Computed values

HISS gives low-temperature orthorhombic NaCN (Pmmn) a computed direct band gap of 8.003 eV. HSE06+D3 gives a sheet of CdBr2 (R-3m) (4 layers) a computed direct band gap of 4.199 eV and a hole effective mass (harmonic mean over directions) of 2.164 mₑ. HSE predicts that the (11-20) facet of As3Cd2KZn2 (R-3m, rhombohedral) (4.2 Å film) has a computed direct band gap of 1.935 eV. optB88-vdW gives an isolated sheet of AsSe2 (C2/m, monoclinic) (1 layer) a computed direct band gap of 1.414 eV. GGA-PBEsol gives KNaPdSe2 (Cmc2_1, orthorhombic) a computed direct band gap of 1.296 eV. HSE predicts that the (1 0 0) facet of ordered K0.2Na0.8I (Immm, orthorhombic) (9.2 Å film) has a computed direct band gap of 4.216 eV. WC gives PbSnO3 (C2/m) a computed direct band gap of 2.149 eV. In experiments on PbSnO3 (Fd-3m), the band gap is 2.8 eV (powder, UV-vis diffuse reflectance). HSE predicts that the (0001) surface of Mg3V2O8 (R-3m) (9.1 Å film) has a computed direct band gap of 3.028 eV. Experimentally, bulk Mg3V2O8 (Cmce) has an optical gap of 3.85 eV (fundamental absorption boundary, optical absorption). HSE predicts that the (100) surface of HgZn4S3Se2 (Imm2) (7.9 Å film) has a computed direct band gap of 2.433 eV. HISS gives the (0 1 0) facet of HgSTe3Zn3 (Amm2, orthorhombic) (17.0 Å film) a computed direct band gap of 1.304 eV. HSE predicts that Ga4O8Si (C2/m, monoclinic) has a computed direct band gap of 4.613 eV. HSE gives Ag2Cl3Na (I4/mmm, tetragonal) a computed direct band gap of 4.378 eV. HSE gives an isolated sheet of BrCoS (C2/m, monoclinic) (1 layer) a computed direct band gap of 2.456 eV. LDA gives CdLiPSe4 (I-4, tetragonal) a computed direct band gap of 2.244 eV. HSE gives the (11-20) facet of AlGa3P2Sb2 (R3m, rhombohedral) (6.1 Å film) a computed direct band gap of 0.819 eV. HSE predicts that the (11-20) facet of Cl2FrI (R-3m, rhombohedral) (9.5 Å film) has a computed direct band gap of 3.484 eV. BEEF-vdW predicts that the (1 0 0) facet of As4GeSnZn2 (I-4, tetragonal) (14.4 Å film) has a computed direct band gap of 0.627 eV. WC predicts that ReSeTe (F-43m, cubic) (remark: doubtful: the gap is so narrow that the bands may be crossed or inverted) has a computed direct band gap of 0.666 eV. HISS predicts that the (1 0 0) facet of CSi2Sn (Fmm2, orthorhombic) (12.8 Å film) has a computed direct band gap of 1.487 eV. HSE12s gives AuAlS2 (C2/c) a computed direct band gap of 2.165 eV. HISS gives an isolated sheet of ClScSe (Pmmn, orthorhombic) (2 layers) a computed direct band gap of 2.907 eV and a hole effective mass (harmonic mean over directions) of 0.361 mₑ. r2SCAN+rVV10 predicts that the (0 1 0) facet of Pb4Se2SnTe3 (Imm2, orthorhombic) (9.5 Å film) has a computed direct band gap of 0.982 eV. sX-LDA predicts that the (0 0 1) facet of GeSi5 (P2/c, monoclinic) (12.3 Å film, hydrogen-capped) has a computed direct band gap of 1.430 eV. HSE predicts that BeP2Sr2 (Cmc2_1, orthorhombic) (remark: doubtful) has a computed direct band gap of 1.301 eV. HISS gives the (1 1 0) facet of ordered Sr0.75Ca0.25S (P4/mmm, tetragonal) (5.9 Å film) a computed direct band gap of 4.240 eV. HSE06+D3(BJ) predicts that the (1 1 0) facet of BrIKRb (P4/mmm, tetragonal) (10.4 Å film) has a computed direct band gap of 5.066 eV. N12-SX gives Cd3ZnS2Te2 (P3m1) a computed direct band gap of 1.004 eV and a hole effective mass (harmonic mean over directions) of 0.345 mₑ. HSE06+D3(BJ) gives a sheet of ZrSnS2Se2 (Pmn21) (1 layer) a computed direct band gap of 1.622 eV. HSE12s gives BiCaI6K (P312, trigonal) a computed direct band gap of 3.671 eV. LDA gives the (0 1 0) facet of Li3NbO4 (Pmn2_1, orthorhombic) (11.2 Å film) a computed direct band gap of 5.271 eV. LDA gives the (11-20) facet of alpha-N2SZr2 (7.2 Å film) a computed direct band gap of 0.836 eV. HSE predicts that the (010) surface of K2Ag2GeSe4 (Fddd) (10.2 Å film) has a computed direct band gap of 2.375 eV.